Task: estimate the r2SCAN+rVV10 result for C6H14O9 (C2/c).
Answer: V/N 8 Å3/atom
In experiments on it, the volume is 8.22 Å³/atom (100 K, diffraction).

Q: What does r²SCAN give for Pt2NiY2 (Immm)?
A: The V/N is 20 Å3/atom.